{"formula": "In3P2As", "sg": "Pmm2", "xc": "mBJ", "electron effective mass [m₀]": 0.09}
{"formula": "monoclinic In4GaAlN6", "sg": "Cm, No. 8", "case": "+2% strain applied along the [001] axis", "xc": "PET-OMAD-S (machine-learned potential)", "average volume per atom [Å³ per atom]": 14.0}
{"formula": "tetragonal ZrO2", "case": "+1.2% (001) biaxial strain", "xc": "optB88-vdW", "computed band-gap energy [eV]": 3.68, "experiment": "unstrained ZrO2 (tetragonal, P42/nmc): band gap 5.8 eV"}
{"formula": "orthorhombic SnGeSSe", "sg": "Pmc2_1, No. 26", "xc": "DFT (PBE)", "remark": "doubtful", "electron effective mass [m₀]": 0.32}
{"formula": "TaNbN2", "sg": "P-6", "case": "+3% biaxial strain in the (0001) plane, other dimensions held", "xc": "PET-MAD-S 1.6 (machine-learned potential)", "ΔE vs. the undeformed cell [meV per atom]": 41.82, "average in-plane stress (tensile positive) [GPa]": 18.64}
{"formula": "monoclinic OsO4", "sg": "C2/c, No. 15", "xc": "r²SCAN+rVV10", "remark": "doubtful", "directional harmonic mean hole mass ⟨1/m_h*⟩⁻¹ [m₀]": 4.294}
{"formula": "cubic AgPb", "sg": "Pm-3m, No. 221", "xc": "DFT (PBEsol)", "remark": "without LO-TO splitting", "maximum zone-center phonon frequency (no LO-TO splitting) [cm-1]": 82}
{"formula": "In2GaAlO6", "sg": "R3", "xc": "HSE06@PBE", "remark": "doubtful: the step to a band edge, which was taken from another method's bands, may not hold here", "computed band-gap energy [eV]": 3.77}
{"formula": "alpha-CoSO4", "case": "-1.2% (100) biaxial strain", "xc": "r2SCAN meta-GGA", "magnetization M [μB per atom]": 0.50}
{"formula": "monoclinic Pd2PtCo3O6", "sg": "C2/m, No. 12", "case": "+1.5% (010) biaxial strain, out-of-plane dimension fixed", "xc": "DFT (PBEsol)", "mean nearest-neighbor separation [Å]": 1.928, "min. Co–1NN distance [Å]": 1.894, "longest Co–X distance (X = first-shell neighbor) [Å]": 1.918}
{"formula": "Ag3Bi2SbS6", "sg": "P-3m1", "xc": "DFT (PBE)", "remark": "doubtful: the gap is so narrow that the bands may be inverted", "electron effective mass [m₀]": 0.23}
{"formula": "WMo3Se8", "sg": "P-6m2", "case": "+1% biaxial strain in the (0001) plane", "xc": "DFT-LDA", "ΔE vs. the undeformed cell [meV per atom]": 2.591, "average in-plane stress (tensile positive) [GPa]": 2.306}
{"formula": "ScSiGeNbO8", "sg": "I-4m2", "xc": "HSE06+D3(BJ)", "computed smallest valence-to-conduction band gap at the same k-point [eV]": 5.172}
{"formula": "rhombohedral InB2P3", "sg": "R3, No. 146", "case": "+1% (11-20) biaxial strain", "xc": "MACE-MPA-0+D3(BJ) (machine-learned potential)", "average volume per atom [Å³ per atom]": 15.6}
{"formula": "hexagonal AuCoIn", "sg": "P6_3/mmc, No. 194", "xc": "DFT (PBEsol)", "magnetization M [μB per atom]": 0.23}
{"formula": "trigonal GeBiSb3Te7", "sg": "P3m1, No. 156", "xc": "r2SCAN meta-GGA", "directional harmonic mean hole mass ⟨1/m_h*⟩⁻¹ [m₀]": 0.057}
{"formula": "Hf2P3I3", "sg": "Pm", "xc": "PBE+D3(BJ)", "average DOS within approximately ±0.2 eV of the Fermi level [states/eV per atom]": 0.197}
{"formula": "YFe3", "sg": "R-3m", "case": "+1.5% uniaxial strain along [0001]", "xc": "DFT (PBEsol)", "average DOS within approximately ±0.4 eV of the Fermi level [states/eV per atom]": 1.041, "degree of spin polarisation around E_F [%]": -11.47, "maximum spin magnetic moment on a single atom [Bohr magnetons]": 1.987, "ΔE vs. the undeformed cell [meV per atom]": 2.073, "uniaxial stress (+ tensile, − compressive) [GPa]": 2.811, "experiment": "unstrained YFe3 (R-3m): ordered moment 1.77 μB (polycrystal, for Fe, 2 K, mean over Fe sites)"}
{"formula": "SnGeSi4N8", "sg": "Pm", "xc": "HSE06@PBE", "computed band-gap energy [eV]": 4.05}
{"formula": "Ga2AlSb3", "sg": "I-4m2", "xc": "GW (G0W0 from PBE)", "computed smallest valence-to-conduction band gap at the same k-point [eV]": 1.054}
{"formula": "orthorhombic GaNbO4", "sg": "Cmmm, No. 65", "case": "+1.5% (001) biaxial strain, out-of-plane dimension fixed", "xc": "DFT (PBE)", "remark": "without LO-TO splitting", "maximum zone-center phonon frequency (no LO-TO splitting) [cm-1]": 737}
{"formula": "cubic TiGe", "sg": "F-43m, No. 216", "xc": "LDA (VWN)", "computed smallest valence-to-conduction band gap at the same k-point [eV]": 0.152}
{"formula": "rhombohedral LuFeCrO4", "sg": "R3m, No. 160", "case": "+3.6% strain applied along the [0001] axis", "xc": "CHGNet 0.3.0 (machine-learned potential)", "ΔE vs. the undeformed cell [meV per atom]": 6.646, "uniaxial stress (+ tensile, − compressive) [GPa]": 4.515}
{"formula": "cubic Ca3CSe", "sg": "Pm-3m, No. 221", "xc": "PBEsol+D3(BJ)", "remark": "doubtful", "G_VRH [GPa]": 41.78, "E_Hill [GPa]": 98.44, "elastic stiffness constant C11 [GPa]": 123.6, "elastic stiffness constant C12 [GPa]": 14.65, "elastic stiffness constant C44 [GPa]": 34.95, "ν (Hill average)": 0.178}
{"formula": "orthorhombic InGaSb2", "sg": "Pmmn, No. 59", "case": "at 6 GPa", "xc": "PET-MAD-S 1.6 (machine-learned potential)", "average volume per atom [Å³ per atom]": 23.8}
{"formula": "rhombohedral AgSbHf2O6", "sg": "R3, No. 146", "xc": "DFT (PBE)", "density [g/cm³]": 7.161, "mean nearest-neighbor separation [Å]": 2.051, "cell parameter a [Å]": 5.561}
{"formula": "trigonal GaAlN2", "sg": "P3m1, No. 156", "case": "+2.4% strain applied along the [1-100] axis", "xc": "SevenNet-0 (machine-learned potential)", "ΔE vs. the undeformed cell [meV per atom]": 5.196, "uniaxial stress (+ tensile, − compressive) [GPa]": 6.268}
{"formula": "orthorhombic Cd2SSe", "sg": "I2_12_12_1, No. 24", "case": "+1% (001) biaxial strain", "xc": "r2SCAN meta-GGA", "computed smallest valence-to-conduction band gap at the same k-point [eV]": 1.179}
{"formula": "tetragonal MnNi4", "sg": "I4/mmm, No. 139", "xc": "DFT (PBE)", "average volume per atom [Å³ per atom]": 11.4}
{"formula": "trigonal MgB2F8", "sg": "P-3m1, No. 164", "xc": "PBE+D3(BJ)", "elastic stiffness constant C33 [GPa]": 19.37, "elastic stiffness constant C44 [GPa]": 18.48, "ν (Hill average)": 0.198}
{"formula": "trigonal TiCrTe2", "sg": "P-3m1, No. 164", "xc": "MACE-MPA-0 (machine-learned potential)", "remark": "doubtful: it relaxed to a cell whose proportions differ from the given one's by over 8%", "G_VRH [GPa]": 24.96, "E_Hill [GPa]": 66.55, "elastic stiffness constant C11 [GPa]": 86.16, "elastic stiffness constant C12 [GPa]": 51.63, "elastic stiffness constant C13 [GPa]": 60.39, "elastic stiffness constant C33 [GPa]": 80.99}
{"formula": "rhombohedral Sr4PdO6", "sg": "R-3c, No. 167", "case": "at the lattice parameters of Ca4PdO6", "xc": "DFT (PBE)", "computed band-gap energy [eV]": 1.65}